Computed values

1. monoclinic sodium nickelate, transition: Néel: HSE06 fit to orders Weiss temperature θ from exchange constants fitted to HSE06 spin-configuration energies 0.0 K; vs experimental value: Curie-Weiss temperature 36 K (from the magnetic susceptibility, on a powder)
2. monoclinic Cs2Ni2RhSe4 [C2/m], transition: either: HSE06 fit to orders Weiss temperature θ from exchange constants fitted to HSE06 spin-configuration energies -39 K